* orthorhombic Al2CaS4 [Fddd]: an estimate of Ce³⁺'s light (PBEsol ΔSCF and a learned potential's force constants) estimated Stokes shift of Ce³⁺ 0.18 eV, estimated width of each of Ce³⁺'s two emission bands at 300 K 170 meV
* Cs2SrCaI6 [P21/c]: an estimate of Ce³⁺'s light (PBEsol ΔSCF and a learned potential's force constants) estimated Stokes shift of Ce³⁺ 0.18 eV, estimated width of each of Ce³⁺'s two emission bands at 300 K 161 meV
* Ba2LuScH2O4 [P3121]: an estimate of Ce³⁺'s light (PBEsol ΔSCF and a learned potential's force constants) estimated Stokes shift of Ce³⁺ 0.28 eV, estimated width of each of Ce³⁺'s two emission bands at 300 K 271 meV
* rhombohedral CaGeF6 [R-3]: an estimate of Ce³⁺'s light (PBEsol ΔSCF and a learned potential's force constants) estimated Stokes shift of Ce³⁺ 0.13 eV, estimated width of each of Ce³⁺'s two emission bands at 300 K 152 meV
* Cs4BaCaH8 [Cmmm]: an estimate of Ce³⁺'s light (r²SCAN+U ΔSCF and a learned potential's force constants) estimated Stokes shift of Ce³⁺ 0.35 eV, estimated width of each of Ce³⁺'s two emission bands at 300 K 335 meV
* YCu3I6 [P-31c]: an estimate of Ce³⁺'s light (r²SCAN+U ΔSCF and a learned potential's force constants) estimated Stokes shift of Ce³⁺ 0.06 eV, estimated width of each of Ce³⁺'s two emission bands at 300 K 90 meV
* tetragonal AlSr3O4F [I4/mcm]: an estimate of Ce³⁺'s light (PBEsol ΔSCF and a learned potential's force constants) estimated Stokes shift of Ce³⁺ 0.17 eV, estimated width of each of Ce³⁺'s two emission bands at 300 K 167 meV
* rhombohedral YLu3O6 [R-3]: an estimate of Ce³⁺'s light (r²SCAN+U ΔSCF and a learned potential's force constants) estimated Stokes shift of Ce³⁺ 0.26 eV, estimated width of each of Ce³⁺'s two emission bands at 300 K 215 meV
* trigonal CaBaSiO4 [P3m1]: an estimate of Ce³⁺'s light (r²SCAN+U ΔSCF and a learned potential's force constants) (remark: in a strongly distorted host) estimated Stokes shift of Ce³⁺ 0.43 eV, estimated width of each of Ce³⁺'s two emission bands at 300 K 264 meV
* high-temperature YBO3 [C2/c]: an estimate of Ce³⁺'s light (PBEsol ΔSCF and a learned potential's force constants) estimated Stokes shift of Ce³⁺ 0.13 eV, estimated width of each of Ce³⁺'s two emission bands at 300 K 149 meV
* monoclinic W2CdCaO8 [C2/m]: an estimate of Ce³⁺'s light (r²SCAN+U ΔSCF and a learned potential's force constants) estimated Stokes shift of Ce³⁺ 0.56 eV, estimated width of each of Ce³⁺'s two emission bands at 300 K 308 meV
* orthorhombic BeLu2O4 [Pnma]: an estimate of Ce³⁺'s light (r²SCAN+U ΔSCF and a learned potential's force constants) estimated Stokes shift of Ce³⁺ 0.31 eV, estimated width of each of Ce³⁺'s two emission bands at 300 K 249 meV
* Li2SrCaAl6N8 [P42/m]: an estimate of Ce³⁺'s light (PBEsol ΔSCF and a learned potential's force constants) estimated Stokes shift of Ce³⁺ 0.16 eV, estimated width of each of Ce³⁺'s two emission bands at 300 K 173 meV
* rhombohedral AlLaSi2S6 [R3]: an estimate of Ce³⁺'s light (r²SCAN+U ΔSCF and a learned potential's force constants) estimated Stokes shift of Ce³⁺ 0.18 eV, estimated width of each of Ce³⁺'s two emission bands at 300 K 168 meV
* Ba3Si2O5Br4 [P4212], site: Ba1: an estimate of Ce³⁺'s light (PBEsol ΔSCF and a learned potential's force constants) (remark: in a strongly distorted host) estimated Stokes shift of Ce³⁺ 0.64 eV, estimated width of each of Ce³⁺'s two emission bands at 300 K 320 meV
* monoclinic AlYBa2O5 [P21/m]: an estimate of Ce³⁺'s light (r²SCAN+U ΔSCF and a learned potential's force constants) estimated Stokes shift of Ce³⁺ 0.37 eV, estimated width of each of Ce³⁺'s two emission bands at 300 K 258 meV
* SrAlSiN3 [Cc]: an estimate of Ce³⁺'s light (r²SCAN+U ΔSCF and a learned potential's force constants) estimated Stokes shift of Ce³⁺ 0.51 eV, estimated width of each of Ce³⁺'s two emission bands at 300 K 283 meV
* tetragonal BeLa2Li4SiO8 [P-42m]: an estimate of Ce³⁺'s light (PBEsol ΔSCF and a learned potential's force constants) estimated Stokes shift of Ce³⁺ 0.32 eV, estimated width of each of Ce³⁺'s two emission bands at 300 K 231 meV
* Gd2B4O9 [P-1]: an estimate of Ce³⁺'s light (r²SCAN+U ΔSCF and a learned potential's force constants) estimated Stokes shift of Ce³⁺ 0.39 eV, estimated width of each of Ce³⁺'s two emission bands at 300 K 256 meV
* cubic LuNaCs2H6 [Fm-3m]: an estimate of Ce³⁺'s light (PBEsol ΔSCF and a learned potential's force constants) estimated Stokes shift of Ce³⁺ 0.24 eV, estimated width of each of Ce³⁺'s two emission bands at 300 K 314 meV
* Sr2LaAlO5 [Fmmm]: an estimate of Ce³⁺'s light (PBEsol ΔSCF and a learned potential's force constants) estimated Stokes shift of Ce³⁺ 0.37 eV, estimated width of each of Ce³⁺'s two emission bands at 300 K 250 meV
* tetragonal YOF: an estimate of Ce³⁺'s light (r²SCAN+U ΔSCF and a learned potential's force constants) estimated Stokes shift of Ce³⁺ 0.12 eV, estimated width of each of Ce³⁺'s two emission bands at 300 K 150 meV
* CaAlBO4 [Pnma]: an estimate of Ce³⁺'s light (r²SCAN+U ΔSCF and a learned potential's force constants) estimated Stokes shift of Ce³⁺ 0.23 eV, estimated width of each of Ce³⁺'s two emission bands at 300 K 199 meV
* triclinic Ca3Ba2Si2N6 [P-1]: an estimate of Ce³⁺'s light (r²SCAN+U ΔSCF and a learned potential's force constants) estimated Stokes shift of Ce³⁺ 0.31 eV, estimated width of each of Ce³⁺'s two emission bands at 300 K 232 meV
* cubic Sr5Ba4B6N12 [P-43m]: an estimate of Ce³⁺'s light (r²SCAN+U ΔSCF and a learned potential's force constants) estimated Stokes shift of Ce³⁺ 0.23 eV, estimated width of each of Ce³⁺'s two emission bands at 300 K 203 meV
* monoclinic Sr2Si5N8 [Cc]: an estimate of Ce³⁺'s light (r²SCAN+U ΔSCF and a learned potential's force constants) estimated Stokes shift of Ce³⁺ 0.33 eV, estimated width of each of Ce³⁺'s two emission bands at 300 K 233 meV
* gamma-Y2Si2O7 [P21/c]: an estimate of Ce³⁺'s light (r²SCAN+U ΔSCF and a learned potential's force constants) estimated Stokes shift of Ce³⁺ 0.32 eV, estimated width of each of Ce³⁺'s two emission bands at 300 K 232 meV
* RbLuO2 [P63/mmc]: an estimate of Ce³⁺'s light (r²SCAN+U ΔSCF and a learned potential's force constants) estimated Stokes shift of Ce³⁺ 0.26 eV, estimated width of each of Ce³⁺'s two emission bands at 300 K 219 meV
* hexagonal Gd2Cs3I9 [P63/mmc]: an estimate of Ce³⁺'s light (PBEsol ΔSCF and a learned potential's force constants) estimated Stokes shift of Ce³⁺ 0.35 eV, estimated width of each of Ce³⁺'s two emission bands at 300 K 224 meV
* monoclinic CuCa3Sr3Li8P3N12 [P21]: an estimate of Ce³⁺'s light (r²SCAN+U ΔSCF and a learned potential's force constants) estimated Stokes shift of Ce³⁺ 0.49 eV, estimated width of each of Ce³⁺'s two emission bands at 300 K 289 meV
* orthorhombic Sc2SrO4 [Pnma]: an estimate of Ce³⁺'s light (r²SCAN+U ΔSCF and a learned potential's force constants) estimated Stokes shift of Ce³⁺ 0.28 eV, estimated width of each of Ce³⁺'s two emission bands at 300 K 219 meV
* tetragonal MgGd2La2CaSi2O12 [I41/acd]: an estimate of Ce³⁺'s light (r²SCAN+U ΔSCF and a learned potential's force constants) estimated Stokes shift of Ce³⁺ 0.45 eV, estimated width of each of Ce³⁺'s two emission bands at 300 K 283 meV